Simulation summary

DFT-PBEsol predicts that ordered Hf₀.₅Zr₀.₅Si₀.₅Ge₀.₅O₄ [I4̄] ([110], [001] shear strain component = +3.38%) has a calculated smallest valence-to-conduction band gap at the same k-point of 4.096 eV.
DFT-PBE predicts that WO₃ [Cmcm] (uniaxially strained by -3% along [100], zero transverse strain) (remark: doubtful) has a calculated smallest valence-to-conduction band gap at the same k-point of 1.459 eV. When unstrained WO3 (P21/c) is measured, the smallest direct gap is 3.5 eV (direct optical gap, photoelectrochemical).
RPBE gives WS2 [P63/mmc] (+3% uniaxial strain along [11-20], other dimensions held) a calculated smallest valence-to-conduction band gap at the same k-point of 1.637 eV. In experiments on unstrained WS2 (P63/mmc), the smallest direct gap is 1.97 eV (spectroscopic ellipsometry).
hybrid DFT (HSE06) gives a sheet of InI (+0.5% uniaxial strain in its plane, at right angles to a shortest lattice vector) a calculated smallest valence-to-conduction band gap at the same k-point of 2.790 eV.
PBE0 gives LaYSc₂O₆ [P3̄m1] a calculated smallest valence-to-conduction band gap at the same k-point of 5.652 eV.
DFT-PBE gives ordered Mg₀.₅Cd₀.₂₅Zn₀.₂₅O [P4mm] a calculated smallest valence-to-conduction band gap at the same k-point of 2.199 eV.
PBE0@PBE gives GeTeO₄ [Cmmm] a calculated smallest valence-to-conduction band gap at the same k-point of 3.227 eV.
WC gives NaNbO3 [R3m] a calculated smallest valence-to-conduction band gap at the same k-point of 3.378 eV. Measurements on NaNbO3 (Pbcm) find a smallest direct gap of 4.45 eV (295 K, spectroscopic ellipsometry).